Computed values

Formula; Space group; Method; Volume [Å³/atom]; observed
wurtzite-stannite Cu2CdSiS4; -; HSE; 19.5; volume 19.24 Å³/atom (diffraction)
Y7Bi4; C2/m, No. 12; r2SCAN+rVV10; 30.2; -
La3ScO6; Ia-3, No. 206; r²SCAN; 16.6; -
Li8AgTa7O24; P1, No. 1; r²SCAN; 10.5; -